DFT results

r2SCAN run on tetragonal NbRu₅Si₄ (space group P4/mmm, tetragonal) (remark: without LO-TO splitting) finished: highest optical phonon frequency at Γ = 460 1/cm
r2SCAN run on tetragonal Hf₂Ir (space group P4/mmm, tetragonal) finished: density of states within about 0.2 eV of the Fermi energy = 0.816 states/eV per atom, directionally averaged bare plasma frequency = 4.345 eV, ab-plane unscreened plasma frequency = 4.842 eV, intraband plasma energy for polarisation parallel to the c axis = 3.122 eV, direction-averaged ρλ = 11.75 10⁻¹⁶ Ω m², ab-plane ρ × λ = 9.629 10⁻¹⁶ Ω m²
DD-r²SCANH run on HgZnS2 (space group Pna21), +2% biaxial strain in the (001) plane, other dimensions held finished: computed bandgap energy = 1.87 eV
AM05 run on orthorhombic Ru₂C (space group Pnnm, orthorhombic) finished: density of states within about 0.4 eV of the Fermi energy = 0.925 states/eV per atom
PBEsol+DMFT run on cubic LiTiIrSn (space group F4̄3m, cubic) finished: max. long-lived d moment (PM state) = 0.000 μ_B, maximum short-time (τ = 0) d-shell moment = 1.605 μ_B
PBEsol+DMFT run on Z phase (TaCrN) finished: max. long-lived d moment (PM state) = 0.062 μ_B, maximum short-time (τ = 0) d-shell moment = 1.872 μ_B, quasiparticle mass enhancement factor m*/mb = 1.196
r2SCAN run on monoclinic PbBiO₂F (space group P2₁/m, monoclinic), +1.5% [001] uniaxial strain (remark: without LO-TO splitting) finished: highest optical phonon frequency at Γ = 486 1/cm
LDA run on tetragonal Ti₂Tl (space group I4/mmm, tetragonal) finished: density of states within about 0.2 eV of the Fermi energy = 0.878 states/eV per atom, average band velocity magnitude at EF = 2.725 10⁵ m/s
r²SCAN+D3(BJ) run on tetragonal Y₃Ag₂Ga (space group P4/mmm, tetragonal) finished: computed bandgap energy = 0.00 eV
PBEsol run on Sr2SF2 (space group I4/mmm) (remark: doubtful) finished: reciprocal of the direction-averaged inverse hole effective mass = 1.026 m_e
PBEsol run on tetragonal BeCdGe₂Sb₄ (space group I4̄, tetragonal) finished: cell volume per atom = 27.9 Å³ per atom
r2SCAN run on Al2BAs3 (space group I-4m2) finished: crystal density = 4.067 g/cm³, ⟨dNN⟩ = 2.306 angstrom, lattice parameter a = 3.774 angstrom, c = 16.60 angstrom, average nearest-neighbor distance at the 4-coordinate As site = 2.344 angstrom
PBEsol run on RuIrGe2 (space group P4/mmm) finished: enthalpy of formation = -0.14 eV/atom
r2SCAN run on Mn2FeZn (space group P4/mmm) (remark: doubtful: the cell isn't fully relaxed) finished: enthalpy of formation = 0.04 eV/atom
MACE-MPA-0 (machine-learned potential) run on tetragonal Sr₄CoAu (space group P4/mmm, tetragonal) finished: enthalpy of formation = -0.02 eV/atom
r²SCAN+D3(BJ)-ATM run on tetragonal lanthanum oxide bromide (space group P4/nmm, tetragonal), at a pressure of 1.5 GPa finished: computed minimum vertical band gap = 4.167 eV [measured: LaOBr (P4/nmm) at ambient pressure: optical gap = 5.35 eV (powder, diffuse reflectance edge)]
PBEsol run on monoclinic La₂AlInO₆ (space group P2₁/c, monoclinic) finished: reciprocal of the direction-averaged inverse hole effective mass = 1.432 m_e, arithmetic mean of the Voigt and Reuss shear moduli = 76.14 GPa, E_VRH = 198.4 GPa, Poisson's ratio (Voigt–Reuss–Hill average) = 0.303, polycrystalline longitudinal sound velocity = 6.246 km s⁻¹
PET-MAD-S 1.6 (machine-learned potential) run on monoclinic ordered MgTe₀.₂₅S₀.₇₅ (space group Cm, monoclinic) finished: bulk modulus B0 = 51 GPa
HSE06 run on tetragonal WRu₂Ni (space group P4/mmm, tetragonal) finished: density of states within about 0.4 eV of the Fermi energy = 0.386 states/eV per atom
r2SCAN run on Mg3Zn4O7 (space group R3m), +2% biaxial strain in the (0001) plane finished: out-of-plane strain normal to (0001) = -1.459 %
PET-OMAD-S (machine-learned potential) run on Nb3Ir (space group Pm-3n) (remark: without LO-TO splitting) finished: highest optical phonon frequency at Γ = 274 1/cm
PBEsol run on orthorhombic Y₂Pt₂Ag (space group Immm, orthorhombic) finished: bulk modulus B0 = 119 GPa
PBEsol run on rhombohedral BaPdZn₂ (space group R3̄m, rhombohedral), (0001) plane strained biaxially by +2.4% finished: density of states within about 0.2 eV of the Fermi energy = 0.571 states/eV per atom, average band velocity magnitude at EF = 5.148 10⁵ m/s, strain energy per atom = 12.04 meV atom⁻¹, average of the two in-plane principal stresses (tension taken as positive) = 3.368 GPa
PBEsol run on orthorhombic Ca₂Pd₂Mg (space group Immm, orthorhombic) finished: enthalpy of formation = -0.63 eV/atom